gold silicide (Au3Si) [Pmm2]
functional: mBEEF
DOS within ~0.2 eV of EF: 0.280 states/eV per atom
Fermi velocity averaged over the Fermi surface: 9.907 10⁵ m/s

YAgSe2 [P-3m1]
functional: r2SCAN
conduction-band effective mass: 0.63 m_e

yttrium gallium copper oxide (Y2GaCu3O6) [C2/m]
functional: LAK
calculated VBM–CBM gap: 2.41 eV

CuAgAl2Se2Te2 [P1]
functional: HSE06
formation enthalpy: -0.63 eV/atom

magnesium molybdenum oxide (MgMoO4) [Cmcm]
functional: optPBE-vdW
remark: doubtful
conduction-band effective mass: 3.35 m_e

Y2CN2O2 [P6_3/mmc]
functional: r2SCAN
cell volume per atom: 13.9 Å3/atom

zincblende BP
functional: HSE06
a-axis lattice constant: 4.524 angstrom
mass density: 2.998 g/cc
average distance from each atom to its closest neighbor: 1.959 angstrom
shortest B nearest-neighbour distance: 1.959 angstrom
longest B–neighbour distance in the first coordination sphere: 1.959 angstrom
measured: a = 4.54 Å (zincblende, 298 K), density 2.97 g/cm³ (cubic)

Hg3PbS4 [P-43m]
functional: PBEsol
average ε∞: 8.930
directionally averaged long-wavelength refractive index: 2.988
refractive index difference ne − no: 0.000

MnCu2SnTe3Se [Cm]
functional: SevenNet-0 (machine-learned potential)
softest optical mode frequency at q = 0 (negative if unstable): 46.07 cm-1

titanium ruthenium phosphide (TiRu6P4) [P-6m2]
functional: LAK
cell volume per atom: 13.8 Å3/atom

tetragonal BaZn2As2
functional: r2SCAN
cell volume per atom: 23.1 Å3/atom
measured: BaZn2As2 (Pnma): volume 23.19 Å³/atom (diffraction)

Bi2O2Te [I4/mmm], ε_biax = +1.6% in the (110) plane, all other strains zero
functional: HSE06
remark: without LO-TO splitting
highest optical phonon frequency at Γ: 394 cm-1

ZnMnSn [P4/nmm]
functional: PET-OMat-S (machine-learned potential)
remark: not the ground state
formation enthalpy: 0.00 eV/atom

titanium nitride (Ti3N) [Cmmm], at the lattice parameters of Ti3O
functional: r2SCAN
DOS within ~0.2 eV of EF: 0.583 states/eV per atom
Fermi velocity averaged over the Fermi surface: 3.104 10⁵ m/s
direction-averaged Drude plasma frequency: 3.786 eV
mean ρ0 × λ over crystal directions: 13.42 10⁻¹⁶ Ω m²

SnGe2N4 [Imma], ε_biax = +1.5% in the (010) plane, all other strains zero
functional: r2SCAN
strain energy Es: 8.372 meV per atom
mean in-plane stress (negative in compression): 7.860 GPa

thallium cobalt chloride (TlCoCl3) [P6_3/mmc], (10-10)-plane biaxial strain: -2.4%
functional: PBEsol
softest optical mode frequency at q = 0 (negative if unstable): -148.7 cm-1

PdF2-type MgF2
functional: DD-RSH-CAM
calculated VBM–CBM gap: 13.89 eV
measured: MgF2 (P42/mnm): optical gap 11.8 eV (single crystal, approximate one-photon absorption edge)

TlInSeCl6 [I-4]
functional: rev-vdW-DF2
calculated VBM–CBM gap: 2.20 eV

P [R-3m]
functional: DD-r2SCANH
calculated Eg (direct): 4.965 eV
measured: P (black phosphorus, Cmce): band gap 0.3 eV (direct)

potassium gold lithium sulfide (K2AuLiS2) [C2/m]
functional: SevenNet-l3i5 (machine-learned potential)
isotropic shear modulus μ (Hill approximation): 5.12 GPa
Young's modulus (Voigt–Reuss–Hill average): 13.68 GPa
VRH Poisson's ratio: 0.334
polycrystalline longitudinal sound velocity: 2.553 km s⁻¹
aggregate shear-wave velocity VS: 1.274 km s⁻¹
Debye temperature derived from elastic moduli: 136.4 K

Mg3Hg3Se2S4 [Cm], at the lattice parameters of Cd3Hg3Se2S4
functional: HSE06
calculated Eg (direct): 1.685 eV

cadmium zinc telluride (Cd3ZnTe4) [R3m]
functional: PBEsol
softest optical mode frequency at q = 0 (negative if unstable): 24.39 cm-1

Mn3Ga intermetallic [Fm-3m]
functional: HSE06
magnetization M: 1.01 μ_B/atom
measured: Mn3Ga (cubic D0_3, Fm-3m): saturation moment per atom 0.133 μB (film, 300 K, on V-buffered MgO, possible atomic disorder)

magnesium zinc telluride (MgZn4Te5) [I-4m2]
functional: HSE06
softest optical mode frequency at q = 0 (negative if unstable): 38.54 cm-1

zirconium titanium molybdenum sulfide (ZrTiMo2S8) [Cm]
functional: LDA
remark: doubtful: it includes the strain energy of another functional's geometry
mixing energy relative to TiMoS4 and ZrMoS4 in the Pm structure: 6.144 meV per atom

barium gallium oxide (Ba3Ga2O6) [I4/mmm]
functional: rSCAN
remark: doubtful: it includes the strain energy of another functional's geometry
formation enthalpy: -2.58 eV/atom

Au4Ca4Bi3Sb [P-43m]
functional: r2SCAN
formation enthalpy: -0.84 eV/atom

molybdenum germanide (Mo2Ge) [P4/nmm], at the lattice parameters of Ti2Ge
functional: r2SCAN
remark: without LO-TO splitting
highest optical phonon frequency at Γ: 254 cm-1

Ti2Sn intermetallic [Cmmm]
functional: SevenNet-0 (machine-learned potential)
remark: without LO-TO splitting
highest optical phonon frequency at Γ: 210 cm-1

K2ZnSiTe4 [I-42m]
functional: HSE06
formation enthalpy: -0.72 eV/atom

lanthanum lutetium vanadium oxide (LaLuV2O8) [I-4m2]
functional: HSE06
remark: without LO-TO splitting
highest optical phonon frequency at Γ: 937 cm-1

magnesium lithium tin telluride (MgLi2SnTe4) [I-4]
functional: HSE06
remark: doubtful
conduction-band effective mass: 0.46 m_e